How well do first-principles methods describe Th3P4-type Gd3S4?

### Lattice constant a
| source | value | notes |
|---|---|---|
| DFT (PBEsol) | 8.286 Å | calculated |
| lab | 8.37 Å | polycrystal, 295 K, powder X-ray diffraction |